Computed values

Formula & Space group & System & Functional & Remark & Result & observed \\
\hline
CuPt-ordered In0.5Ga0.5P & R3m & - & GW (G0W0 from PBE) & - & computed E_gap 1.46 eV & band gap = 1.8 eV (CuPt-ordered, 298 K, approximate, spontaneously ordered sample) \\
rhombohedral NiPt & R-3m & uniaxial strain ∥ [0001]: +1.2% & DFT (PBEsol) & - & lattice parameter a 2.671 Å; lattice parameter c 12.70 Å; mass density 16.11 g/cm^3; nearest-neighbor distance averaged over all atoms 2.619 Å; shortest Ni–neighbor distance in the first coordination shell 2.619 Å; d_max from Ni to its first coordination shell 2.671 Å & - \\
rock-salt NaF & Fm-3m & - & DFT-LDA & - & lattice parameter a 4.523 Å; mass density 3.013 g/cm^3; nearest-neighbor distance averaged over all atoms 2.262 Å & a = 4.62 Å (298 K), density = 2.78 g/cm³ (villiaumite) \\
FeScO3 & R32 & - & rigid-ion Morse (force field) & not the ground state & elastic constant C44 114.6 GPa & - \\